Computed values

## As$_{2}$BiHf$_{3}$Ru$_{3}$ (P3, no. 143), neutral Vac$_{\mathrm{Hf}}$, 27-atom supercell, referenced to the pure elements
DFT (PBE) results
remark: doubtful: it includes the strain energy of another functional's geometry
formation energy E$_{f}$: 0.36 eV

## MoN$_{2}$Zr(11-20) surface (P-6m2, no. 187), slab thickness = 7.3 Å
PET-OMAD-S (machine-learned potential) results
surface formation energy: 2.32 J m⁻²

## HfNb3S8 (P-3m1), sheet, 2 layers
DFT (PBE) results
computed E$_{gap}$: 0.00 eV

## HfZrGe2O8 (I-4)
HSE06@PBE results
computed E$_{gap}$: 5.98 eV

## CaZn2P2 (P-3m1), (11-20) surface, 4.0 Å film
DFT (PBEsol) results
VBM depth below vacuum: 4.61 eV
measured: CaZn2P2 (P-3m1): ionisation energy = 5 eV (powder, photoelectron yield spectroscopy)

## In3P2As (Pmm2)
HSE06 hybrid DFT results
computed largest energy gap near the Fermi level: 1.024 eV
computed ε(lowest unoccupied) − ε(highest occupied): 1.024 eV

## AlCo$_{2}$Fe$_{3}$ (P4/mmm, no. 123)
DFT (PBE) results
magnetic moment per atom: 1.73 Bohr magnetons per atom

## fergusonite yttrium niobate(010) surface (C2/c, no. 15), slab thickness = 5.5 Å
r2SCAN+D3(BJ)-ATM results
VBM depth below vacuum: 7.41 eV

## silver hydrogen fluoride(11-20) surface (R-3m, no. 166), slab thickness = 7.4 Å
DFT (PBEsol) results
electron affinity: 4.17 eV

## Mo$_{4}$Nb$_{2}$Ti (Cm, no. 8), Sn$_{\mathrm{Nb}}$ (14-fold site), 1/8 substitution
DFT-LDA results
remark: doubtful: it includes the strain energy of another functional's geometry
energy of substitution: -0.18 eV

## Ga3AlPAs3 (Cm)
r2SCAN meta-GGA results
unit-cell parameter a: 13.16 Å
unit-cell edge length b: 3.973 Å
c-axis lattice parameter: 6.874 Å
ρ: 4.614 g/cm^3
average nearest-neighbor distance: 2.409 Å
conventional unit cell angle β: 100.1 deg

## Pt3Au (Pm-3m)
DFT (PBEsol) results
V/N: 15.4 A^3/atom